Computed values

EAM (force field) run on W (wolfram) (Im-3m, No. 229) finished: volume = 15 Å³/atom; vs measured: volume 15.85 Å³/atom (298 K, diffraction)
PBE run on Ge2Si (I4/mmm, No. 139) finished: density of states within about 0.2 eV of the Fermi level = 0.428 states/eV per atom, mean Fermi velocity = 11.99 10⁵ m/s
PBE run on In2BAlN4 (Pm) finished: hole mass (harmonic mean over directions) = 0.397 m_e
PET-OMAD-S (machine-learned potential) run on Ba2YNbO6 (barium yttrium niobate) (Fm-3m, No. 225) finished: lowest optical phonon at the zone centre (negative if imaginary) = -91.97 cm⁻¹
PET-OMAD-S (machine-learned potential) run on TiTe2 (titanium(IV) telluride) (Fd-3m, No. 227), with the lattice vectors of SnTe2 (remark: without LO-TO splitting) finished: highest zone-center phonon frequency = 230 cm-1
GW (G₀W₀@PBE) run on 1T-stannic selenide (P-3m1, No. 164), uniaxial strain ∥ [0001]: -2.25% finished: calculated band gap = 0.5 eV; vs measured: unstrained SnSe2 (P-3m1): band gap 1.31 eV (indirect absorption edge at 5-300 K)
LDA run on VO2 (vanadium(IV) oxide), two-dimensional crystal, with the lattice vectors of NbO2 finished: net magnetic moment = 0.0 μB/atom
r2SCAN run on Zr3MoC4 (C2/m), +4.5% uniaxial strain along [001] finished: calculated band gap = 0.0 eV
PBEsol run on A15 Nb3Pt (Pm-3n, No. 223), (111) plane strained biaxially by +3% finished: density of states within about 0.2 eV of the Fermi level = 1.195 states/eV per atom, energy relative to the unstrained cell = 25.91 meV/atom, mean in-plane stress, positive in tension = 8.121 GPa
PBEsol run on Y6ScAlN8 (P2/m) finished: formation energy = -1.7 eV/atom
MACE-MPA-0+D3(BJ) (machine-learned potential) run on HfO2 (hafnium dioxide) (P42/nmc, No. 137) finished: shear modulus (Hill average) = 57.37 GPa, Young's modulus (Hill average) = 156.0 GPa, energy relative to the Pca21 structure = 21.98 meV/atom, Poisson's ratio (Hill average) = 0.360; vs measured: HfO2 (P21/c): shear modulus 109.2 GPa (powder, sonic resonance at room temperature); HfO2 (monoclinic, P21/c): Young's modulus 240 GPa (298 K); HfO2 (phase not stated): Poisson's ratio 0.2
CHGNet 0.3.0 (machine-learned potential) run on TiGeO4 (Pmn21) finished: volume = 10 Å³/atom
PBEsol run on NbNH (Pmn21) finished: formation energy = -0.6 eV/atom
PBE run on WC-type NbN (P-6m2), +3% uniaxial strain along [1-100] finished: density of states within about 0.2 eV of the Fermi level = 0.115 states/eV per atom, energy relative to the unstrained cell = 13.99 meV/atom, uniaxial stress, positive in tension = 13.69 GPa
PBE+D3(BJ) run on scandium silver iodide (ScAgI4) (P2/m, No. 10) finished: formation energy = -1.2 eV/atom
PBE run on Ti3SeS2 (P-6m2, No. 187) finished: formation energy = -1.4 eV/atom
GW (G₀W₀@PBEsol) run on BAlN2 (P-4m2, No. 115) finished: calculated band gap = 4.5 eV
PBE run on Pd8PI (P-4) finished: volume = 17 Å³/atom
WC run on Lu2In3Zn3 intermetallic (Pmm2, No. 25) finished: formation energy = -0.3 eV/atom
SCAN run on β-AgI (P63mc) finished: calculated band gap = 1.7 eV; vs measured: band gap 2.8 eV
PBEsol run on spinel CuGa2O4 (Fd-3m) finished: net magnetic moment = 0.1 μB/atom
PBE run on ordered Cd0.5Zn0.5SnO3 (R3, No. 146) finished: mean electron effective mass = 0.16 m_e
RPBE run on MnAs2O6 (P-31m) finished: calculated band gap = 0.6 eV
PBE run on Ni3AuIn2 intermetallic (I4mm, No. 107) (remark: doubtful: it includes the strain energy of another functional's geometry) finished: formation energy = 0.0 eV/atom
LAK run on gamma-Ge3N4 (Fd-3m) finished: volume = 10 Å³/atom
PBEsol run on ZrMoIr2Si2 (Pmc21), at 2 GPa finished: volume = 15 Å³/atom
r2SCAN run on SnO2 (tin(IV) oxide) (P6222, No. 180) finished: formation energy = -1.4 eV/atom; vs measured: SnO2 (tetragonal, P42/mnm): formation enthalpy -577.6 kJ/mol (298.15 K)
r2SCAN run on NiRu intermetallic (P4/mmm, No. 123) finished: density of states within about 0.2 eV of the Fermi level = 1.228 states/eV per atom, mean Fermi velocity = 4.079 10⁵ m/s, shear modulus (Hill average) = 123.8 GPa, Young's modulus (Hill average) = 323.1 GPa, elastic constant C11 = 408.4 GPa, elastic constant C12 = 217.1 GPa
GW (G₀W₀@PBE) run on La2O2Se (lanthanum oxyselenide) (P-3m1, No. 164), (10-10) plane strained biaxially by +0.5% finished: calculated smallest direct gap = 4.238 eV
PET-MAD-S 1.6 (machine-learned potential) run on B1 aluminium nitride, biaxially strained by +1.6% in the (111) plane, cell otherwise fixed (remark: without LO-TO splitting) finished: highest zone-center phonon frequency = 404 cm-1; vs measured: AlN (F-43m): highest zone-centre phonon 646 cm⁻¹ (film, infrared spectroscopic ellipsometry)
WC run on rhombohedral tetraaluminium tricarbide, biaxially strained by +3% in the (0001) plane, cell otherwise fixed finished: energy relative to the unstrained cell = 26.98 meV/atom, mean in-plane stress, positive in tension = 11.48 GPa
r2SCAN run on GeC7 (P-43m, No. 215) finished: volume = 7 Å³/atom